Formula	Space group	Case	Functional	Remark	Result	observed
InSbTe2	R-3m	-	HSE06	-	formation energy -0.19 eV atom⁻¹	-
TiPtAu7	Imm2	-	HISS	doubtful: it includes the strain energy of another functional's geometry	TiPt8–TiAu8 mixing energy (I4/mmm endmembers as reference) 5.110 meV/atom	-
hafnium disulfide	R-3m	ultrathin sheet, 2-layer	r2SCAN+rVV10	-	calculated electronic band gap 1.50 eV	bulk HfS2 (1T, CdI2-type, P-3m1): band gap = 1.99 eV (300 K, optical absorption)
Hf3S3Se2Te	Cm	ultrathin sheet, 1L nanosheet	rev-vdW-DF2	-	formation energy -1.36 eV atom⁻¹	-
Mg3Pb5S7Se	Cm	-	HSE06	-	calculated widest gap in the density of states around EF 0.451 eV; calculated HOMO-LUMO energy gap ΔEHL 0.451 eV	-
ordered Sn0.4Ge0.6	Cm	As_Sn defect (site 1 of 4), 1 out of 12	r2SCAN	-	average DOS within approximately ±0.4 eV of the Fermi level 0.152 states/eV per atom	-
CaAu2Ge2	Fmmm	-	LDA	-	average DOS within approximately ±0.4 eV of the Fermi level 0.307 states/eV per atom	-
MgLa2Y	P4mm	neutral V_La defect (next to 8 La and 4 Mg), supercell size: 32 atoms	r2SCAN	-	average DOS within approximately ±0.4 eV of the Fermi level 1.188 states/eV per atom	-
Sn2HgS3	I4/mmm	neutral S_Sn defect, vs. pure elements, 30 atoms/cell	vdW-DF-C09	doubtful: it includes the strain energy of another functional's geometry	energy of formation 1.75 eV	-
Ca2MgAu4Ga3	P-4m2	neutral Au_Ga defect (4-fold site), supercell size: 30 atoms	PBEsol	-	average DOS within approximately ±0.4 eV of the Fermi level 0.428 states/eV per atom	-
Ta2WB2	-	(100)-oriented film, roughly 12 angstroms thick, using the ordered phase's crystallographic axes	HSE06	-	calculated electronic band gap 0.00 eV	-
NdAlH6(11-20) surface	R-3m	t_film = 6.3 Å	PBEsol	-	net magnetic moment μ 0.38 Bohr magnetons per atom	-
Sr2MgS3(10-10) surface	P-3m1	t_film = 14.0 Å	r2SCAN	-	ionisation energy 4.47 eV	-
Ru2PtAg	Cm	neutral Ru-on-Pt antisite, 36-atom cell	MS1	-	average DOS within approximately ±0.4 eV of the Fermi level 0.850 states/eV per atom	-
Ta3As	P1	neutral V_As defect, in the arsenic-rich limit, using a cell of 32 atoms	PBEsol	-	energy of formation 3.49 eV	-
HfWSi2C4	P3m1	N_C defect (next to 4 Si), 1 out of 16	v2-sregTM	-	average DOS within approximately ±0.4 eV of the Fermi level 0.371 states/eV per atom	-